Simulation summary

crystal, symmetry, theory, remark, result, measured
Li2CO3, C2221, PBE0, -, calculated lowest direct bandgap 8.50 eV; crystallographic density Dx 2.06 g/cm^3; E_hull (compound itself excluded from the hull) 15 meV/atom, "Li2CO3 (C2/c): optical gap 7.5 eV (roughly, between 7.1 and 7.6 eV by the onset's assumed shape, at 295 K, by reflection electron energy loss spectroscopy); Li2CO3 (zabuyelite, C2/c): density 2.1 g/cm³"
Cs2BaAsI, P4/nmm, PBE, -, crystallographic density Dx 3.76 g/cm^3; E_hull (compound itself excluded from the hull) 49 meV/atom; cohesive energy Ec 2.56 eV atom⁻¹, -
WCoP, Pnma, r2SCAN, -, lowest optical phonon frequency at Γ 109 cm⁻¹; maximum phonon frequency ω_max at the Gamma point (no NAC) 451 cm⁻¹, -
CeTi4Ru5, P4/m, r2SCAN, -, formation enthalpy -0.6 eV atom⁻¹, -
ZrOS, P3m1, r2SCAN+D4, -, net magnetization 0.0 μB/atom, -
LaCoGe, I41md, PBE, -, formation enthalpy -0.5 eV atom⁻¹, -
YB4, P4/mbm, r2SCAN, -, mean atomic volume 10 Å³/atom, volume 10.16 Å³/atom (diffraction)
K5NaP2, P-6m2, evGW0, -, calculated E_gap 1.1 eV, -
RbNaTe, Pbca, r2SCAN, -, mean atomic volume 36 Å³/atom, -
MgMn4Te5, P63/mmc, r2SCAN+rVV10, -, formation enthalpy -0.6 eV atom⁻¹, -
Mn2TiGe, Fm-3m, r2SCAN, -, mean atomic volume 14 Å³/atom, -
hexagonal CsNiF3, P63/mmc, HSE06, -, calculated E_gap 6.2 eV, -
YMgAu, P-62m, r2SCAN, -, incompressibility 76 GPa, -
MnNi4In, P63mc, r2SCAN, -, crystallographic density Dx 8.81 g/cm^3; E_hull (compound itself excluded from the hull) 74 meV/atom; cohesive energy Ec 4.17 eV atom⁻¹; electronic density of states at the Fermi level N(EF) 1.10 per eV per atom, -
Cr2F5, P-1, r2SCAN+U, -, crystallographic density Dx 3.34 g/cm^3, -
CoVO4, C2, r2SCAN+U, -, formation enthalpy -1.7 eV atom⁻¹, -
dzharkenite (FeSe2), -, r2SCAN, -, crystallographic density Dx 7.39 g/cm^3; cohesive energy Ec 3.51 eV atom⁻¹, "density 7.34 g/cm³ (dzharkenite, pyrite type, from X-ray cell)"
RbZnAuS2, Cmme, HSE06, -, calculated E_gap 2.6 eV, -
Cs2Ga2GeSb4, Ibam, r2SCAN, -, net magnetization 0.0 μB/atom, -
Sm3Mg3Ag2In, P-62m, PBE, 4f levels left out, calculated E_gap 0.0 eV, -
CsBiGeS4, P21, r2SCAN+rVV10, -, calculated E_gap 2.1 eV, CsBiGeS4 (monoclinic): band gap 2.28 eV
MgFe2O4, R3m, r2SCAN+U, -, "highest magnetic moment on any atom 3.97 μB; μ_0M_s 0.78 T; lowest energy among non-FM spin configurations, referenced to FM -128 meV per magnetic atom", "MgFe2O4 (Fd-3m): saturation magnetisation 0.14 T (298 K); MgFe2O4 (spinel, Fd-3m): ordered moment 2.48 μB (for Fe, Fe3+ on octahedral B site, 14 mol% Mg on A sites, neutron diffraction)"
cubic ZnIn2S4, -, PBE, -, net magnetization 0.0 μB/atom, -
PbU2O4F4, C2/m, r2SCAN+rVV10, -, "highest magnetic moment on any atom 0.89 μB; μ_0M_s 0.00 T; lowest energy among non-FM spin configurations, referenced to FM -9 meV per magnetic atom", -
AgBa2TeO6, I4/m, PBE, -, net magnetization 0.1 μB/atom, -
Ni2TiO4, Cmmm, r2SCAN+U, -, formation enthalpy -2.0 eV atom⁻¹, -
cubic perovskite KVF3, -, G0W0@HSE06, -, minimum spin-conserving direct band gap (HSE06+G0W0) 5.91 eV; spin splitting of the conduction band edge (HSE06+G0W0) 0.00 eV; Eg (G0W0/HSE06) 5.75 eV; valence band edge spin splitting (HSE06+G0W0) 0.00 eV, -
La2CuBr, R-3m, r2SCAN, -, shear elastic modulus 12 GPa; elastic modulus 31 GPa, -
LiBe2GaSe4, I-4, HSE06, -, calculated lowest direct bandgap 3.08 eV; crystallographic density Dx 4.33 g/cm^3; E_hull (compound itself excluded from the hull) 33 meV/atom, -
Na2BeF4, I-42m, r2SCAN+rVV10, -, mean atomic volume 15 Å³/atom, Na2BeF4 (P21/c): volume 12.51 Å³/atom (diffraction)
Cs3EuAlTe4, P1, PBE, -, crystallographic density Dx 3.90 g/cm^3; E_hull (compound itself excluded from the hull) 92 meV/atom; cohesive energy Ec 2.96 eV atom⁻¹, -
BaLa2Cl8, C2/m, r2SCAN, -, mean atomic volume 27 Å³/atom, -